{"formula": "AuCu3-type Pu3Ga", "xc": "HSE06", "remark": "not the ground state", "magnetic moment [μ_B/atom]": 4.36}
{"formula": "TlMnAsI6", "sg": "P312", "xc": "PBEsol", "cell volume per atom [A^3/atom]": 38.2}
{"formula": "Ba2Mg3Al", "sg": "R-3m", "case": "neutral magnesium vacancy, relative to the pure elements, supercell of 24 atoms", "xc": "LDA", "remark": "doubtful: it includes the strain energy of another functional's geometry", "defect formation energy [eV]": 1.23}
{"formula": "Sc3RhAu2", "sg": "P4/mmm", "case": "(101) surface, 9.4 Å film", "xc": "HSE12s+SOC", "calculated bandgap energy [eV]": 0.00}
{"formula": "enargite-type Cu3SbS4", "case": "bismuth atom occupying a sulfur lattice site (site 3 of 3), substitution level 1/16", "xc": "HISS", "density of states within about 0.4 eV of the Fermi energy [states/eV per atom]": 0.248}
{"formula": "FePd3Au", "sg": "C2/c", "case": "(001) surface, 9.0 Å film", "xc": "HSE06", "work function [eV]": 4.91}
{"formula": "SrTl", "case": "(110) film, about 8 Å thick", "xc": "HSE06", "calculated bandgap energy [eV]": 0.00}
{"formula": "CaHgI2(11-20) surface", "sg": "R-3m", "case": "6.6 Å thin film", "xc": "HSE06", "avg. NN distance rNN [Å]": 3.214, "extent of the slab's atomic coordinates along the surface normal [Å]": 4.702, "minimum interatomic distance [Å]": 2.965}
{"formula": "Mg4NbPd5", "sg": "P4/mmm", "case": "neutral palladium vacancy (site 2 of 3), 40-site supercell", "xc": "rMS-RPBEl", "density of states within about 0.4 eV of the Fermi energy [states/eV per atom]": 0.420}
{"formula": "ZnAs2", "sg": "P4_32_12", "xc": "PET-OMAD-S (machine-learned potential)", "cell volume per atom [A^3/atom]": 23.2, "measured": "ZnAs2 (P21/c): volume = 23.29 Å³/atom (diffraction)"}
{"formula": "KLiS", "sg": "P6_3/mmc", "case": "bismuth atom occupying a sulfur lattice site, substitution level 1/8", "xc": "HSE06", "remark": "doubtful: it includes the strain energy of another functional's geometry", "energy of substitution [eV]": 3.84}
{"formula": "V4SiSe8(001) surface", "sg": "F-43m", "case": "14.9 Å thin film", "xc": "r²SCAN", "density of states within about 0.2 eV of the Fermi energy [states/eV per atom]": 0.125, "spin polarisation of the electronic states near the Fermi level [%]": -11.57, "max. atomic spin moment ms [Bohr magnetons]": 2.067}